Computed values

## V2GaC (P63/mmc), +3.6% uniaxial strain along [11-20]
HISS results
mean atomic volume: 12 Å³ per atom

## W<sub>3</sub>Ti<sub>2</sub> (No. 166), +1% isotropic strain within the (0001) plane
r2SCAN meta-GGA results
strain perpendicular to the (0001) plane: -1.070 %

## FeRhCoSi (F-43m)
HSE06 hybrid DFT results
density of electronic states g(E) within roughly 0.2 eV on either side of the Fermi level: 0.125 states/eV per atom
spin polarisation near the Fermi level: 93.94 %
largest single-site spin moment (m<sub>max</sub>): 3.552 Bohr magnetons

## Al<sub>3</sub>CuLa<sub>2</sub> (No. 8)
DFT (PBEsol) results
mean atomic volume: 22 Å³ per atom

## Cd4SnSiO8 (I-4)
MACE-MPA-0 (machine-learned potential) results
mean atomic volume: 15 Å³ per atom

## PtSnTiS<sub>6</sub> (No. 156), shear strain of +3.6% between the [1-100] and [11-20] directions
SG4 results
calculated minimum direct energy gap: 0.384 eV

## TlLaSe<sub>2</sub> (No. 166)
PBEsol+U results
orientationally averaged effective hole mass (harmonic average): 0.315 m_0

## PbNiIrCd (No. 216)
RPA@r²SCAN results
enthalpy of formation: 0.2 eV per atom

## Al<sub>2</sub>InP<sub>2</sub>Sb (No. 8)
LAK results
remark: doubtful: it includes the strain energy of another functional's geometry
enthalpy of formation: -0.5 eV per atom

## CaIn2O4 (Cmcm), +1.5% biaxial strain in the (100) plane, other dimensions held
BLYP results
energy difference ΔE with respect to the unstrained lattice: 5.652 meV per atom
average in-plane stress (σ<sub>xx</sub> + σ<sub>yy</sub>)/2 (tensile > 0): 4.226 GPa

## Y<sub>2</sub>OSeF<sub>2</sub> (No. 166)
r2SCAN meta-GGA results
ε<sub>s</sub>: 14

## ordered ZrVSn<sub>0.75</sub>Ge<sub>0.25</sub> (No. 107)
r2SCAN meta-GGA results
enthalpy of formation: -0.4 eV per atom

## TiTa<sub>3</sub>N<sub>2</sub> (No. 156)
WC results
remark: doubtful: it includes the strain energy of another functional's geometry
enthalpy of formation: -1.1 eV per atom

## PtRb<sub>2</sub> (No. 225)
r2SCAN meta-GGA results
remark: doubtful: two programs disagree under PBEsol
mean atomic volume: 41 Å³ per atom

## Pt<sub>2</sub>ZrS<sub>6</sub> (No. 12)
r²SCAN+D3(BJ) results
softest optical mode frequency at q = 0 (negative if unstable): -42.04 cm⁻¹

## SnLiRbCl<sub>6</sub> (No. 149), -1.6% isotropic strain within the (0001) plane
HSE06 hybrid DFT results
softest optical mode frequency at q = 0 (negative if unstable): 47.82 cm⁻¹

## KGaO2 (P63/mmc)
HISS results
calculated VBM–CBM gap: 6.0 eV

## NiCaBa (No. 11)
GAM results
softest optical mode frequency at q = 0 (negative if unstable): 51.79 cm⁻¹

## CuNiS<sub>2</sub> (No. 115)
r²SCAN+rVV10 results
enthalpy of formation: -0.3 eV per atom

## ordered AlSiTe<sub>0.75</sub>S<sub>0.25</sub> (No. 6)
rVV10 results
mean atomic volume: 27 Å³ per atom

## SnB<sub>2</sub>O<sub>3</sub>F<sub>2</sub> (No. 157)
r²SCAN+rVV10 results
a-axis lattice constant: 4.497 Å
cell length c: 4.670 Å
mass density: 4.596 g/cm³
average nearest-neighbor distance ⟨d<sub>NN</sub>⟩: 1.545 Å
experimental value: a = 4.507 Å (single crystal, single-crystal X-ray diffraction)

## PbCs<sub>2</sub>Sb<sub>2</sub> (No. 72)
r2SCAN meta-GGA results
softest optical mode frequency at q = 0 (negative if unstable): 31.88 cm⁻¹

## Mn<sub>2</sub>SrAs<sub>2</sub> (No. 164), lattice fixed to that of SrMn<sub>2</sub>P<sub>2</sub>
PBEsol+SOC results
density of electronic states g(E) within roughly 0.2 eV on either side of the Fermi level: 0.664 states/eV per atom
largest single-site spin moment (m<sub>max</sub>): 1.933 Bohr magnetons
maximum on-site orbital magnetic moment (absolute value): 0.013 Bohr magnetons
experimental value: unstrained Mn2SrAs2 (trigonal CaAl2Si2-type, P-3m1): ordered moment = 3.6 μB (for Mn, neutron diffraction)

## PtTeO<sub>4</sub> (No. 82)
DFT (PBEsol) results
polycrystalline shear modulus in the Voigt-Reuss-Hill approximation: 15.62 GPa
Hill-averaged Young's modulus: 40.98 GPa
elastic stiffness coefficient c<sub>11</sub>: 116.6 GPa
elastic stiffness coefficient c<sub>12</sub>: 8.48 GPa
elastic stiffness coefficient c<sub>13</sub>: 32.09 GPa
elastic stiffness coefficient c<sub>33</sub>: 28.05 GPa